K5AuO2Se (P4/mmm, tetragonal) by PBEsol -> formation energy from the elements -1.1 eV/atom
ScInZr2C4 (Cmmm, orthorhombic) by r2SCAN -> electron-phonon mass enhancement parameter λ 0.440, conduction-electron mean free path at room temperature 4.839 nm
Ba2Ag2SO3 (Fmmm, orthorhombic) by PBEsol -> density of states N(E) averaged over approximately EF ± 0.4 eV 0.357 states/eV per atom, Hill-averaged shear modulus GH 34.16 GPa, VRH-averaged elastic modulus E 89.46 GPa, highest Γ-point phonon frequency of the simulation cell 543.9 cm-1, ν (Hill average) 0.309, longitudinal wave velocity of the polycrystalline aggregate 4.425 km s⁻¹
SiP (R-3m) by HSE06+D3(BJ) -> average volume per atom 19 Å³/atom [measured: SiP (Cmc21): volume 20.64 Å³/atom (293 K, diffraction)]
PbNb2O6 (C2/m), -1.5% biaxial strain in the (001) plane by r2SCAN -> lowest optical phonon frequency at Γ (imaginary shown as negative) 53.82 cm-1
Zn2Pb2BiAsSb2 (P1, triclinic) by PBEsol -> average volume per atom 31 Å³/atom
KLiGeF6 (P312, trigonal) by SOGGA11 -> electron band mass 0.75 m0
2H-SnS2 (P-3m1, trigonal), under biaxial strain of +0.8% in the (10-10) plane by BEEF-vdW -> average volume per atom 26 Å³/atom